Within HISS, C₂Ge₃PbSi₄ (Imm2) is found to have a volume of 17.7 Å³/atom.

Within r2SCAN+D3(BJ)-ATM, Bi2Pd (C2/m) is found to have a volume of 24.6 Å³/atom. Experimentally, Bi2Pd (I4/mmm) has a volume of 24.46 Å³/atom (diffraction).

Within r2SCAN meta-GGA, Cs₂Se₄TlV (I4̄2m) (under an applied pressure of 0.5 GPa) is found to have a volume of 35.0 Å³/atom.

Within GGA-PBEsol, La₆LuO₂Sc (Fm3̄m) (biaxial ε∥ = +1%, (001) plane) is found to have a volume of 26.1 Å³/atom.

ordered In₀.₆Al₀.₄As (I4̄m2) was studied in GGA-PBEsol, where its volume equals 25.9 Å³/atom.

PtGe2 (Fm-3m) was studied in HSE03, where its volume equals 18.1 Å³/atom. As measured, PtGe2 (Pnnm) has a volume of 17.39 Å³/atom (diffraction).

CTe₂ (Pa3̄) (under an applied pressure of 6 GPa) was studied in HSE06+D3(BJ), where its volume equals 24.3 Å³/atom.

Within SOGGA, C₂Ge₂Pb₃Sn (Pmm2) is found to have a volume of 23.5 Å³/atom.

Within GGA-PBEsol, Ge₂Mo₃Sn (P3m1) is found to have a volume of 20.0 Å³/atom.

Within PET-OMat-S (machine-learned potential), S₂SeZn₃ (I4̄m2) is found to have a volume of 21.3 Å³/atom.

CHf₃N (R3m) was studied in DFT-LDA, where its volume equals 13.8 Å³/atom.

Within r2SCAN meta-GGA, L12 Ag₃In (under uniaxial strain of +0.5% in the [111] direction) (remark: doubtful: the k-mesh, or the interpolation on it, may be too coarse) is found to have a volume of 18.4 Å³/atom. When unstrained Ag3In (Pm-3m) is measured, the volume is 17.79 Å³/atom (diffraction).

AlLa₂Zn (Cmmm) was studied in GGA-PBEsol, where its volume equals 25.7 Å³/atom.

Ba₂Cd₃Ge (R3̄m) was studied in PET-MAD-S 1.6 (machine-learned potential), where its volume equals 28.4 Å³/atom.

GeInNi (F4̄3m) was studied in optB88-vdW, where its volume equals 18.2 Å³/atom.

Within SevenNet-0 (machine-learned potential), A15 GeV₃ (under uniaxial strain of +1.2% in the [110] direction) is found to have a volume of 13.6 Å³/atom. In experiments on unstrained GeV3 (Pm-3n), the volume is 13.69 Å³/atom (diffraction).